Calculated properties

tetragonal ordered MgTe0.5Se0.5 (space group P4/nmm, tetragonal) (m/n superlattice, m = 2, n = 2) was studied in HSE06@PBE, where its calculated electronic band gap equals 1.63 eV.
monoclinic LiCuClBr (space group Pm, monoclinic) (m/n superlattice, m = 1, n = 1) was studied in HSE06, where its calculated electronic band gap equals 2.56 eV.
Within PBEsol, a two-dimensional (2D) nanosheet of PbBr2 (bilayer, 0° twist, Br atop Pb) is found to have a calculated electronic band gap of 2.60 eV.
orthorhombic YNiIr (space group Imma, orthorhombic) (m/n superlattice, m = 1, n = 1) was studied in revPBE, where its calculated electronic band gap equals 0.00 eV.
Ba2Cd2BiAsF2 (space group P4mm) (1 + 1 superlattice) was studied in PBEsol, where its calculated electronic band gap equals 0.43 eV.
hexagonal AgAuTl2O4 (space group P-6m2, hexagonal) was studied in HSE03, where its calculated electronic band gap equals 0.00 eV.
monoclinic Na2Bi2S3Te (space group Cm, monoclinic) was studied in GW (G0W0 from PBE), where its calculated electronic band gap equals 1.71 eV.
Within r²SCAN, a sheet of CoTe2 (two layers, parallel, Te over Co) is found to have a calculated electronic band gap of 0.00 eV.
When In0.5Ga0.5P (phase not stated) is measured, the band gap is 1.8 eV. Within GLLB-SC, orthorhombic ordered In0.5Ga0.5P (space group Pca21, orthorhombic) (m/n superlattice, m = 2, n = 2) is found to have a calculated electronic band gap of 1.88 eV.
triclinic MgZnSi2S6 (space group P1, triclinic) (m/n superlattice, m = 2, n = 2) was studied in HSE06@PBE, where its calculated electronic band gap equals 3.62 eV.
Within PBE0@PBE, CaBrCl (space group P21212) (2 + 2 superlattice) is found to have a calculated electronic band gap of 6.97 eV.
Within HSE06, HfSSe (space group P3m1) is found to have a calculated electronic band gap of 1.24 eV.
Cd3ZnS2TeSe (space group Pm) (2 + 2 superlattice) was studied in HSE06@PBE, where its calculated electronic band gap equals 0.98 eV.
Fe2Co2PdPtNi2 (space group R3m) (1 + 1 superlattice) was studied in PBE, where its calculated electronic band gap equals 0.00 eV.
trigonal InAuB2C2 (space group P-3m1, trigonal) was studied in r2SCAN+rVV10 (remark: doubtful: it relaxed to a cell whose proportions differ from the given one's by over 8%), where its calculated electronic band gap equals 0.00 eV.
Within LDA, orthorhombic BaPbTi2O6 (space group Pmc21, orthorhombic) (m/n superlattice, m = 2, n = 2) is found to have a calculated electronic band gap of 2.07 eV.
Ni4GaGeAl2 (space group P4/mmm) (2 + 2 superlattice) was studied in WC, where its calculated electronic band gap equals 0.00 eV.
Within revPBE+D3, a two-dimensional (2D) nanosheet of SnS2 (untwisted bilayer, S over a subsurface S site of the other layer) is found to have a calculated electronic band gap of 1.50 eV.
trigonal ordered Zn0.5Cd0.5Te (space group P3m1, trigonal) (m/n superlattice, m = 1, n = 1) was studied in HSE06@PBE, where its calculated electronic band gap equals 1.35 eV.
A two-dimensional (2D) nanosheet of InGaSSe was studied in r²SCAN, where its calculated electronic band gap equals 2.34 eV.
A two-dimensional (2D) nanosheet of CoBr2 (two monolayers stacked with a 180° twist, bromine above deeper-lying bromine) was studied in LDA (VWN), where its calculated electronic band gap equals 0.00 eV.
Within HSE06, orthorhombic Al4PAs2Sb (space group Amm2, orthorhombic) is found to have a calculated electronic band gap of 1.33 eV.
L12 Ni3Ge (space group Pm-3m, cubic) was studied in LDA, where its calculated electronic band gap equals 0.00 eV.
trigonal InGaPAs (space group P3m1, trigonal) was studied in rSCAN, where its calculated electronic band gap equals 0.53 eV.
orthorhombic TiSnO4 (space group Pmma, orthorhombic) (m/n superlattice, m = 2, n = 2) was studied in GLLB-SC, where its calculated electronic band gap equals 4.22 eV.
Within revPBE, BaSrZrTiO6 (space group Pm) (1 + 1 superlattice) is found to have a calculated electronic band gap of 2.45 eV.
Experiment gives LiNbO3 (R3c) an optical gap of 3.8 eV (single crystal, onset of fundamental absorption, approximate). rhombohedral LiNbO3 (space group R3c, rhombohedral) was studied in HSE06, where its calculated electronic band gap equals 4.90 eV.
In the lab, MoSeS (Janus 1H monolayer, P3m1) shows an optical gap of 1.75 eV (monolayer, 77 K, photoluminescence). monoclinic MoSeS (space group Pc, monoclinic) (m/n superlattice, m = 2, n = 2) was studied in HSE06@PBE, where its calculated electronic band gap equals 1.23 eV.
trigonal ordered Ga0.5Al0.5N (space group P3m1, trigonal) was studied in PBE, where its calculated electronic band gap equals 3.03 eV.
cubic BaCl2 (space group Fm-3m, cubic) was studied in HSE06, where its calculated electronic band gap equals 6.74 eV.
Within PBE, orthorhombic CsGeI2Br (space group Pmmm, orthorhombic) is found to have a calculated electronic band gap of 1.41 eV.
Within WC, Al4SbAsBi2 (space group P-4m2) (1 + 1 superlattice) is found to have a calculated electronic band gap of 0.41 eV.